Calculated properties

When unstrained C4H10N2O4 (Pccn) is measured, the volume is 8.60 Å³/atom (293 K, diffraction). When C4H10N2O4 [Pccn] (+2% biaxial strain in the (010) plane) is calculated with PET-MAD-S 1.6+D3(BJ) (machine-learned potential), the average volume per atom is 8.6 Å^3/atom. We ran PET-OMat-S (machine-learned potential) on CsNaMnCl4Br2 [I-4m2] and found that its average volume per atom is 30.3 Å^3/atom.